Calculated properties

rigid-ion Morse (force field) gives ordered Sn0.75Si0.25O2 in C222 a cell volume per atom of 12.1 Å³/atom.
DFT (LDA) gives HgSnSeTe in Amm2 a cell volume per atom of 26.6 Å³/atom.
DFT (PBEsol) gives Nb in Im-3m (+1.6% biaxial strain in the (110) plane) a cell volume per atom of 17.6 Å³/atom. In experiments on unstrained Nb (Im-3m), the volume is 17.98 Å³/atom (diffraction).
MACE-MPA-0 (machine-learned potential) gives CoIrGe2 in P2_1 a cell volume per atom of 13.9 Å³/atom.
MACE-MPA-0 (machine-learned potential) gives TiBi2FeO6 in R-3 a cell volume per atom of 13.0 Å³/atom.
PET-OMAD-S (machine-learned potential) predicts that Pt5Pd2Zn in I4/mmm (+2.4% biaxial strain in the (100) plane) has a cell volume per atom of 14.8 Å³/atom.
DFT (r2SCAN) gives Pb2CdSnS4 in Cmmm a cell volume per atom of 24.7 Å³/atom.
DFT (r2SCAN) gives GaB2N2P in P3m1 a cell volume per atom of 9.8 Å³/atom.
MACE-MPA-0 (machine-learned potential) gives Mn2NiPdAl4 in Pmmm (biaxially strained by +4.5% in the (001) plane) a cell volume per atom of 13.9 Å³/atom.
rVV10 predicts that ScHI2 in R3m has a cell volume per atom of 24.2 Å³/atom.
MACE-MPA-0 (machine-learned potential) gives Mn2FePb in P4/mmm (remark: doubtful: it relaxed to a cell whose proportions differ from the given one's by over 8%) a cell volume per atom of 15.7 Å³/atom.
rVV10 gives C14H12Ag2F6N4S4 in P-1 a cell volume per atom of 12.7 Å³/atom.
PET-MAD-S 1.6 (machine-learned potential) gives Mg3HgTi4N8 in P1 a cell volume per atom of 12.9 Å³/atom.
rev-vdW-DF2 gives O2ClF in Cc (remark: doubtful: two programs disagree under rev-vdW-DF2) a cell volume per atom of 15.7 Å³/atom.
DFT (r2SCAN) gives V5Rh6Ni in Immm (-2% uniaxial strain parallel to [100]) a cell volume per atom of 13.1 Å³/atom.
DFT (r2SCAN) gives LuNi4Ga2Al in R-3m (biaxially strained by -0.5% in the (10-10) plane) a cell volume per atom of 13.6 Å³/atom.
DFT (r2SCAN) predicts that ordered LaTa0.5Nb0.5O4 in P-1 has a cell volume per atom of 13.8 Å³/atom.
PET-OMat-S (machine-learned potential) gives Fe3CoN4 in P-43m a cell volume per atom of 9.5 Å³/atom.
DFT (PBEsol) predicts that silver aluminum sulfide in P3m1 has a cell volume per atom of 17.9 Å³/atom. Experimentally, AgAlS2 (P3m1) has a volume of 18.14 Å³/atom (diffraction).
DFT (r2SCAN) predicts that ThCr2Si2-type BaPd2As2 in I4/mmm (under 1.5 GPa pressure) has a cell volume per atom of 20.9 Å³/atom.
DFT (PBEsol) predicts that DyLi2Pb in Fm-3m (remark: doubtful) has a cell volume per atom of 20.3 Å³/atom.
DFT (PBEsol) gives Ga7P2As2Sb3 in R3m a cell volume per atom of 24.4 Å³/atom.
PET-OMat-S (machine-learned potential) predicts that Co6Ni2AgAl6 in Fmmm has a cell volume per atom of 12.3 Å³/atom.
DFT (r2SCAN) gives C4H4As8 in P2_1/c a cell volume per atom of 19.1 Å³/atom.
PET-MAD-S 1.6 (machine-learned potential) gives Ag8In3Au in R3m a cell volume per atom of 19.7 Å³/atom.
DFT (PBEsol) gives Ca3SeO6 in R-3 a cell volume per atom of 12.2 Å³/atom.
r2SCAN-L predicts that FeNi4Zn3 in P4/mmm has a cell volume per atom of 11.7 Å³/atom.
DFT (r2SCAN) predicts that ordered Mg0.6Hg0.4Se in R3m has a cell volume per atom of 27.6 Å³/atom.
PET-MAD-S 1.6 (machine-learned potential) gives Pb4HgTe5 in I4/mmm (+2% biaxial strain in the (001) plane) a cell volume per atom of 35.1 Å³/atom.
DFT (r2SCAN) gives BaSrCaFeO6 in P4_2/mmc a cell volume per atom of 13.5 Å³/atom.
DFT (r2SCAN) predicts that V3Ta5 in P4/mmm (biaxially strained by +1% in the (001) plane) has a cell volume per atom of 16.5 Å³/atom.
hybrid DFT (HSE06) gives CdHg2S2Se in Cmc2_1 a cell volume per atom of 27.0 Å³/atom.